DFT results

| compound | symmetry | method | calculated bandgap energy [eV] | experimental value |
|---|---|---|---|---|
| Na2SiO3 | Cmc2_1 | HSE06 hybrid DFT | 5.81 | - |
| half-Heusler LiMgBi | F-43m | HSE06 hybrid DFT | 1.07 | band gap = 0.4 eV (antifluorite type) |
| BaCd2Tl2 | I4/mmm | r2SCAN meta-GGA | 0.00 | - |
| AlVO4 | I-4 | r2SCAN meta-GGA | 3.82 | - |
| Rb2BeTiO4 | Cc | r²SCAN+rVV10 | 5.07 | - |
| TlGe3TeBr5 | P3m1 | optB86b-vdW | 0.25 | - |
| MgSnN2 | I-42d | HSE06 hybrid DFT | 2.23 | MgSnN2 (alloy, Fm-3m): band gap = 2.3 eV |
| KNa2Nb2O4 | R-3m | r2SCAN meta-GGA | 0.00 | - |
| (HF)4(ClF) | P2_1 | HSE06 hybrid DFT | 4.28 | - |
| Na2CuAs | Cmcm | DD-r²SCANH with spin-orbit coupling | 1.37 | - |
| ordered inverse spinel Mg2TiO4 | - | DD-r²SCANH | 6.45 | - |
| SnO2 | C2/m | HSE06 hybrid DFT | 3.10 | SnO2 (tetragonal, P42/mnm): band gap = 3.6 eV |
| BaCaTi2O6 | Amm2 | evGW0 | 4.51 | - |
| rhombohedral BiI3 | - | an optimally tuned hybrid with spin-orbit coupling | 2.24 | optical gap = 1.81 eV (298 K, absorption edge, 200 um thick, optical transmission) |
| Li2CeBr6 | P-31m | HSE06 hybrid DFT | 2.29 | - |
| NaVO2F2 | P2_1 | HSE06 hybrid DFT | 3.86 | - |
| KAlH2F2 | P4/mbm | HSE06 hybrid DFT | 5.76 | - |
| Li4CuSbO5 | C2/m | HSE06 hybrid DFT | 3.37 | - |
| TlGa2VSe6 | P1 | HSE06 hybrid DFT | 1.45 | - |
| Ba2HfSe4 | I4/mmm | r²SCAN+rVV10 | 0.80 | - |
| chalcopyrite CuBSe2 | - | HSE06 hybrid DFT | 2.39 | - |
| YAlSiTe | P3m1 | HSE06 hybrid DFT | 0.35 | - |
| KCa4(BO3)3 | Ama2 | HSE06 hybrid DFT | 6.49 | - |
| Be2ZnP2 | R3m | DFT (PBEsol) | 0.41 | - |
| RbAlSiTe4 | P4/nbm | DD-r²SCANH with spin-orbit coupling | 2.22 | - |
| Sr2P2Se6 | P21/c | HSE06 hybrid DFT | 3.20 | - |
| LiMgRh3Cd | P-6 | DFT (PBE) | 0.00 | - |
| LaTaF8 | P-4 | DD-r²SCANH with spin-orbit coupling | 9.56 | - |
| RbBO2 | Fd-3m | r2SCAN meta-GGA | 7.31 | - |
| Ta2AuC | P63/mmc | r2SCAN meta-GGA | 0.00 | - |
| Ag3PO4 | P-43n | HSE06 hybrid DFT | 1.77 | - |
| GaBF4 | Pbcn | HSE06 hybrid DFT | 6.12 | - |